Calculated properties

At the r²SCAN level, CsAgSrCl4 [P2_1/m, #11] shows a r2SCAN-calculated gap in the absence of spin-orbit effects of 3.89 eV.
According to HSE06, YSiTe3 [P-31m, #162] has a theoretical VBM–CBM gap of 1.49 eV.
According to r2SCAN+rVV10, RbCuMnTe2 [I-4m2, #119] has a V/N of 28.0 Å3/atom.
According to r2SCAN+rVV10, MgAl2TeSe3 [P1, #1] has a mean net atomic charge of Mg from Bader analysis of 1.64 e, a mean net atomic charge of Al from Bader analysis of 2.18 e, a mean net atomic charge of Te from Bader analysis of -1.40 e and a mean net atomic charge of Se from Bader analysis of -1.53 e.
At the r²SCAN level, Ti2IrSi2 [P4/mbm, #127] shows a bulk modulus B0 of 195 GPa.
At the r²SCAN level, Ba2MgBiSb [Cmc2_1, #36] shows a r2SCAN-calculated gap in the absence of spin-orbit effects of 1.02 eV.
At the HSE06 level, CaMg5As4 [P-3m1, #164] shows a theoretical direct gap Eg^dir of 1.99 eV and a theoretical band gap with SOC of 1.63 eV.
According to r²SCAN, MgO [Ibam, #72] has a DOS effective mass md* of the conduction band of 0.41 m_0, an effective density of states at the conduction band edge at room temperature of 6.6e+18 per cm³, a gap to the next-higher conduction band of 2.96 eV, a hole effective mass of 1.1 m_0, a density of states effective mass of holes of 1.3 m_0 and an effective valence band density of states (300 K) of 3.9e+19 per cm³.
According to r²SCAN, Ta2Mo9 [C2/m, #12] has a shortest Mo–Mo bond length of 2.71 Å and a minimum Ta–Mo interatomic distance of 2.77 Å.
According to r2SCAN+rVV10, SnSe [Cmcm, #63] has a theoretical VBM–CBM gap of 0.39 eV. In experiments on SnSe (orthorhombic GeSe-type, Pnma), the band gap is 0.92 eV.
At the r²SCAN level, SrYIn [Pnma, #62] shows a V/N of 34.4 Å3/atom.
At the r2SCAN+rVV10 level, CuC10N2H6I4Br2 [P-1, #2] shows a copper site moment of 0.53 μ_B, a nitrogen site moment of 0.05 μ_B and a bromine site moment of 0.10 μ_B.
At the r²SCAN level, Ca3SeF3 [R-3, #148] shows an electric field gradient Vzz at F of -1.10 ×10²¹ V/m² and an EFG asymmetry (F) of 0.53.
According to r²SCAN, Sc2Mg2Hf3 [Cmmm, #65] has a shortest Hf–Hf bond length of 3.09 Å, a shortest Mg–Mg bond length of 3.09 Å and a shortest Sc–Sc bond length of 3.09 Å.
According to r2SCAN+U, Li2NiNpO6 [P1, #1] has a mean net atomic charge of Li from Bader analysis of 0.90 e, a mean net atomic charge of Ni from Bader analysis of 1.52 e, a mean net atomic charge of Np from Bader analysis of 2.94 e and a mean net atomic charge of O from Bader analysis of -1.04 e.
According to r²SCAN, Ra2La4CuPtO10 [Cmmm, #65] has a DOS effective mass md* of the conduction band of 16 m_0, an effective density of states at the conduction band edge at room temperature of 1.6e+21 per cm³, an energy difference from the first conduction band to the next with the same spin of 1.27 eV, an energy offset to the CBM of the other spin channel of 1.22 eV, a hole effective mass of 3.5 m_0 and a density of states effective mass of holes of 5.9 m_0.